MACE-MPA-0 (machine-learned potential) predicts that BaPtZnIn [R3m] has a V/N of 27.1 Å3/atom.

GGA-PBEsol gives Pd$_{5}$Ag$_{4}$Zn [P4/mmm, tetragonal] a V/N of 15.2 Å3/atom.

r²SCAN predicts that Ra$_{2}$TeH$_{2}$ [I4/mmm, tetragonal] has a V/N of 29.6 Å3/atom.

SevenNet-l3i5 (machine-learned potential) predicts that Ir$_{3}$Se$_{2}$Te$_{4}$ [C2/m, monoclinic] has a V/N of 23.0 Å3/atom.

PET-OMat-S (machine-learned potential) gives MnAl [Pmma] a V/N of 13.3 Å3/atom.

DFT-LDA gives Co$_{2}$CuAgAl$_{4}$ [C222, orthorhombic] a V/N of 12.5 Å3/atom.

EAM (force field) predicts that Fe$_{4}$Pd$_{4}$Ni$_{5}$ [I4/m, tetragonal] has a V/N of 12.5 Å3/atom.

GGA-PBEsol gives Ti$_{2}$Ta$_{3}$Si$_{4}$ [P2$_{1}$/c, monoclinic] a V/N of 15.4 Å3/atom.

HSE predicts that cubic CdO$_{2}$ [Pa$\bar{3}$, cubic] has a V/N of 12.6 Å3/atom.

GGA-PBEsol gives Ga$_{2}$In$_{2}$As$_{3}$Sb [Cmm2, orthorhombic] a V/N of 26.9 Å3/atom.

r²SCAN predicts that Mo$_{3}$CrC$_{4}$ [Imm2, orthorhombic] has a V/N of 9.9 Å3/atom.

GGA-PBEsol gives In$_{4}$Sn$_{4}$BiSb$_{3}$ [P3m1, trigonal] a V/N of 28.5 Å3/atom.

As measured, LiC2HO2 (P-1) has a volume of 9.79 Å³/atom (120 K, diffraction). r²SCAN predicts that LiC2HO2 [P-1] has a V/N of 9.7 Å3/atom.

HSE gives Hf$_{5}$ScRu$_{4}$Ni$_{2}$ [I4/mmm, tetragonal] a V/N of 16.5 Å3/atom.

GGA-PBEsol predicts that BaZn$_{2}$Al$_{4}$Ga [Immm, orthorhombic] has a V/N of 19.6 Å3/atom.

MACE-MPA-0 (machine-learned potential) predicts that Th$_{4}$N$_{2}$Bi$_{2}$SO [C222, orthorhombic] has a V/N of 23.1 Å3/atom.

Experimentally, NbPt2 (Immm) has a volume of 15.60 Å³/atom (diffraction). r2SCAN+SOC predicts that NbPt$_{2}$ [Immm, orthorhombic] has a V/N of 15.8 Å3/atom.

MACE-MPA-0 (machine-learned potential) predicts that Ta$_{5}$Mo$_{3}$ [P4/mmm, tetragonal] has a V/N of 17.2 Å3/atom.

HSE predicts that Ta3NbRu12 [Im-3m] has a V/N of 14.3 Å3/atom.

r²SCAN predicts that InGa5P2As4 [Pm] has a V/N of 22.8 Å3/atom.

rVV10 gives Mg$_{2}$Al$_{2}$S$_{2}$Se$_{3}$ [P$\bar{3}$m1, trigonal] a V/N of 22.6 Å3/atom.

GGA-PBEsol gives KRhSe$_{2}$ [C2/m, monoclinic] a V/N of 22.6 Å3/atom.

In experiments on HfO2 (P21/c), the volume is 11.53 Å³/atom (diffraction). SevenNet-0 (machine-learned potential) predicts that cotunnite HfO$_{2}$ has a V/N of 10.1 Å3/atom.

rev-vdW-DF2 gives SiAsS [P$\bar{1}$, triclinic] a V/N of 22.9 Å3/atom.

PET-OMat-S (machine-learned potential) predicts that CoNiSi$_{4}$ [Pmmn, orthorhombic] has a V/N of 12.9 Å3/atom.

r²SCAN predicts that LaPdSi$_{2}$ [Cmcm, orthorhombic] has a V/N of 19.7 Å3/atom.

BEEF-vdW gives SiGeBi$_{2}$Te$_{6}$ [P31m, trigonal] a V/N of 37.3 Å3/atom.

PET-OMat-S+D3(BJ) (machine-learned potential) gives W2Mo2S2Te5Se [Cm] a V/N of 22.5 Å3/atom.

GGA-PBEsol predicts that Nb$_{3}$W$_{2}$Mo$_{2}$ [Fmmm, orthorhombic] has a V/N of 16.3 Å3/atom.

r²SCAN predicts that CoRhNi$_{6}$Cu$_{6}$ [Pm, monoclinic] has a V/N of 11.3 Å3/atom.

SOGGA gives LiCu$_{2}$AgCl$_{4}$ [I$\bar{4}$, tetragonal] a V/N of 20.3 Å3/atom.

GGA-PBEsol predicts that LiAgCu$_{16}$ [C2/m, monoclinic] has a V/N of 11.7 Å3/atom.